DFT results

With WC, we obtain for NbRu4Ti2W (Pmmm) a DOS within ~0.2 eV of EF of 0.871 states/eV per atom.
Calculations on Au3Zn2 (R-3m) with r²SCAN (remark: doubtful) yield a DOS within ~0.2 eV of EF of 0.275 states/eV per atom.
Calculations on hcp Re (P6_3/mmc) (-0.75% equibiaxial strain in (0001)) with GGA-PBEsol yield a DOS within ~0.2 eV of EF of 0.752 states/eV per atom, an E(ε) − E(0) of 4.070 meV atom⁻¹ and a ⟨σ∥⟩ (tension positive) of -6.370 GPa.
With WC, we obtain for AlInMnNi (P4/mmm) (+3% biaxial strain in (001), no Poisson relaxation) a DOS within ~0.2 eV of EF of 0.568 states/eV per atom, a spin polarisation near the Fermi level of -5.21 % and a highest spin moment of any atom of 3.104 μB.
Calculations on FeCo2Ni (C2/m) (+1.5% uniaxial strain along [010]) with GGA-PBE yield a DOS within ~0.2 eV of EF of 1.071 states/eV per atom, an avg. Fermi velocity vF of 2.660 10⁵ m/s, a spin polarisation near the Fermi level of -70.39 %, a highest spin moment of any atom of 2.628 μB, an E(ε) − E(0) of 1.500 meV atom⁻¹ and a uniaxial stress (+ tensile, − compressive) of 2.675 GPa.
With GGA-PBEsol, we obtain for HgY (Pm-3m) (-1% equibiaxial strain in (001)) a DOS within ~0.2 eV of EF of 1.166 states/eV per atom, an avg. Fermi velocity vF of 3.195 10⁵ m/s, an E(ε) − E(0) of 1.339 meV atom⁻¹ and a ⟨σ∥⟩ (tension positive) of -0.786 GPa.
With GGA-PBEsol, we obtain for BrCrMgP (Pmm2) ([010]–[001] shear strain: +4.5%) a DOS within ~0.2 eV of EF of 0.405 states/eV per atom, an avg. Fermi velocity vF of 2.766 10⁵ m/s, a spin polarisation near the Fermi level of 100 %, a highest spin moment of any atom of 3.531 μB, an E(ε) − E(0) of 1.869 meV atom⁻¹ and a shearing stress of 0.555 GPa.
Calculations on Ag8S (F-43m) with rSCAN yield a DOS within ~0.2 eV of EF of 0.162 states/eV per atom.
Calculations on FPTa (P3m1) with LDA yield a DOS within ~0.2 eV of EF of 0.649 states/eV per atom and an avg. Fermi velocity vF of 3.735 10⁵ m/s.
Calculations on CdI2-type PtSe2 with LDA yield a DOS within ~0.2 eV of EF of 0.256 states/eV per atom.
Calculations on Al4Ti3 (C2/m) with GGA-PBE yield a DOS within ~0.2 eV of EF of 0.732 states/eV per atom.
Calculations on β-BFe (FM state) with GGA-PBEsol yield a DOS within ~0.2 eV of EF of 0.784 states/eV per atom, a spin polarisation near the Fermi level of -75.39 % and a highest spin moment of any atom of 1.183 μB. When BFe (Pnma) is measured, the ordered moment is 1.1 μB (for Fe, 4 K, magnetisation).
Calculations on CTa2 (P-31m) (lattice fixed to that of W2C) with GGA-PBE yield a DOS within ~0.2 eV of EF of 0.340 states/eV per atom.
Calculations on AsGaInN (P3m1) (-1.2% strain applied along the [11-20] axis) with GGA-PBEsol yield a DOS within ~0.2 eV of EF of 0.122 states/eV per atom, an E(ε) − E(0) of 0.681 meV atom⁻¹ and a uniaxial stress (+ tensile, − compressive) of -1.015 GPa.
With GGA-PBEsol, we obtain for CoGe2Re (P2_1) (lattice fixed to that of ReCoSi2) a DOS within ~0.2 eV of EF of 0.423 states/eV per atom.
Calculations on AuIn2 (C2/m) (on the lattice of CuIn2) with GGA-PBE yield a DOS within ~0.2 eV of EF of 0.293 states/eV per atom and an avg. Fermi velocity vF of 11.37 10⁵ m/s.